Within r²SCAN+rVV10, calcium and germanium co-doped zinc blende GaN, 16.7 at.% Ca and 16.7 at.% Ge on the cation sublattice (stress-free, one quasi-random Ga32Ca8Ge8N48 cell) (remark: not checked against measurements) is found to have a lattice constant a of 4.599 Å.
wurtzite-type Al₀.₈₃Sc₀.₁₇N with lanthanum substituted on 12.5% of the cation sites (stress-free, one quasi-random Al34Sc8La6N48 cell) was studied in PBEsol (remark: not checked against measurements), where its lattice constant a equals 3.300 Å and its lattice constant c equals 5.118 Å.
wurtzite AlN alloyed with Mg and Mo at 6.25% and 2.08% of the cation sites, respectively (stress-free, one quasi-random Al44Mg3MoN48 cell) was studied in PBEsol (remark: not checked against measurements), where its lattice constant a equals 3.138 Å and its lattice constant c equals 4.994 Å.
wurtzite GaN alloyed with Ca and Hf at 8.33% and 8.33% of the cation sites, respectively ((0001) film at -2% biaxial strain, one quasi-random Ga40Ca4Hf4N48 cell) was studied in r²SCAN+rVV10 (remark: not checked against measurements), where its lattice constant a equals 3.197 Å and its lattice constant c equals 5.300 Å.
Within r²SCAN+rVV10, La-doped layered hexagonal Al₀.₆₇Sc₀.₃₃N (16.7% of cation sites, layers held flat) (stress-free, one quasi-random Al24Sc16La8N48 cell) (remark: not checked against measurements) is found to have a lattice constant a of 3.614 Å and a lattice constant c of 4.509 Å.
Within r2SCAN, ZrBeSi (space group No. 194) is found to have a lattice constant a of 3.729 Å and a lattice constant c of 7.238 Å. In the lab, it shows a = 3.722, c = 7.232 Å (B8_2).
Within LDA, NaCl-type AlN with B substituting 12.5% of the cations (stress-free, one quasi-random Al42B6N48 cell) (remark: not checked against measurements) is found to have a lattice constant a of 4.019 Å.
wurtzite AlN alloyed with Mg and Ti at 16.7% and 16.7% of the cation sites, respectively ((0001) film at 0% biaxial strain, one quasi-random Al32Mg8Ti8N48 cell) was studied in PBEsol (remark: not checked against measurements), where its lattice constant a equals 3.193 Å and its lattice constant c equals 5.006 Å.
Within LDA, wurtzite-type AlN with gadolinium substituted on 8.33% of the cation sites ((0001) film at 0% biaxial strain, one quasi-random Al44Gd4N48 cell) (remark: not checked against measurements) is found to have a lattice constant a of 3.151 Å and a lattice constant c of 4.999 Å.
rocksalt MgO ((111) film at -1% biaxial strain, space group R-3m, pseudocubic axes a ≤ b ≤ c) was studied in r²SCAN+rVV10 (remark: not checked against measurements), where its lattice constant a equals 4.164 Å, its lattice constant b equals 4.164 Å, its lattice constant c equals 4.164 Å, its volume per formula unit equals 18.05 Å³ and its largest deviation of a cell angle from 90° equals 0.5 degrees.
Within r²SCAN+rVV10, Hf₀.₅Zr₀.₅O₂ (polar orthorhombic Pca2₁) doped with Sr on 3.12% of the cation sublattice and charge-balanced by vacancies on 1.56% of O sites ((111) film at -2% biaxial strain, one quasi-random Zr16Hf15SrO63 cell) (remark: not checked against measurements) is found to have a lattice constant a of 5.215 Å, a lattice constant b of 5.012 Å and a lattice constant c of 5.053 Å.
hafnium tin carbide MAX phase was studied in r2SCAN, where its lattice constant a equals 3.332 Å and its lattice constant c equals 14.417 Å. When it is measured, a = 3.321, c = 14.37 Å (211 MAX phase, hexagonal, powder, 300 K, energy-dispersive synchrotron XRD).